Crystal  Space group  Method  Remark  Result  measured
As8B9Ge4N9Si4  P3m1, no. 156  HSE  -  calculated E_g^dir 2.06 eV; calculated E_g^SOC 1.94 eV  -
CuSTbTe  P21/c, no. 14  HSE  4f levels left out  calculated E_g^dir 1.13 eV; calculated E_g^SOC 1.00 eV  -
K4Rb2S2Se  P-3m1, no. 164  HSE  -  calculated E_g^dir 3.05 eV; calculated E_g^SOC 2.93 eV; D_calc 2.34 g/cm³; energy relative to competing phases 8 meV atom⁻¹  -
AsLaOZn  R-3m, no. 166  HSE  -  calculated E_g^dir 1.66 eV; calculated E_g^SOC 1.55 eV  AsLaOZn (P4/nmm): optical gap 1.5 eV (direct allowed; weak absorption tail below 3 eV, assigned with bulk data and calculations, optical absorption); AsLaOZn (tetragonal ZrCuSiAs-type, P4/nmm): band gap 1.5 eV (quoted from earlier work)
Ir8K15O30Sc7  C2/m, no. 12  HSE  -  calculated E_g^dir 3.40 eV; calculated E_g^SOC 3.36 eV; D_calc 6.17 g/cm³; energy relative to competing phases 23 meV atom⁻¹  -
wurtzite BeSe  -  HSE  -  calculated E_g^dir 5.01 eV  BeSe (zincblende, F-43m): smallest direct gap 5.5 eV (direct gap at zone centre)
Be4B6O13  R3m  HSE  -  calculated E_g^dir 8.59 eV; D_calc 2.90 g/cm³; energy relative to competing phases 53 meV atom⁻¹  -
AlLi3O4Sr  P-1, no. 2  HSE  -  calculated E_g^dir 6.41 eV  -
MnMoO4  Cmcm, no. 63  r2SCAN+U  -  calculated E_g^dir 2.92 eV  -
O6PbTi2  C2/m, no. 12  HSE  -  calculated E_g^dir 2.70 eV; calculated E_g^SOC 2.38 eV; D_calc 6.18 g/cm³; energy relative to competing phases 33 meV atom⁻¹  -
Lu2O5Ti  Cmcm, no. 63  HSE  -  calculated E_g^dir 4.95 eV; D_calc 7.14 g/cm³; energy relative to competing phases 61 meV atom⁻¹  -
CsN2V  Fd-3m, no. 227  HSE  -  calculated E_g^dir 1.28 eV; calculated E_g^SOC 1.26 eV  -
Ba4Ga2O7  P21/c, no. 14  HSE  -  calculated E_g^dir 5.07 eV; calculated E_g^SOC 5.04 eV  -
CdP2Si  P41212, no. 92  HSE  -  calculated E_g^dir 1.91 eV; calculated E_g^SOC 1.91 eV  CdP2Si (chalcopyrite, I-42d): smallest direct gap 2.71 eV (90 K, thermoreflectance), band gap 2.34 eV (single crystal, 300 K, optical absorption edge)
Br2NdO2Sm  Pmma, no. 51  r2SCANh  4f levels left out  calculated E_g^dir 5.68 eV  -
HKO  P21/c, no. 14  HSE  -  calculated E_g^dir 5.62 eV  -
Be2GeSiBN5  C2  HSE  -  calculated E_g^dir 4.71 eV; calculated E_g^SOC 4.59 eV  -
La6MoO12  R-3, no. 148  HSE  -  calculated E_g^dir 3.74 eV; calculated E_g^SOC 3.69 eV  -
Zn2Al2Se5  C2  HSE  -  calculated E_g^dir 2.95 eV  -
OsPPo  P21/c, no. 14  HSE  -  calculated E_g^dir 1.57 eV; calculated E_g^SOC 1.18 eV  -
ZnGa2SiAs4  I-42m  HSE  -  calculated E_g^dir 1.68 eV; calculated E_g^SOC 1.59 eV  -
HfO4Rb2  Cmcm, no. 63  HSE  -  calculated E_g^dir 5.13 eV; calculated E_g^SOC 5.12 eV  -
SV  P1, no. 1  HSE  -  calculated E_g^dir 1.04 eV  -
O5SiW  C2/c, no. 15  HSE  -  calculated E_g^dir 3.86 eV  -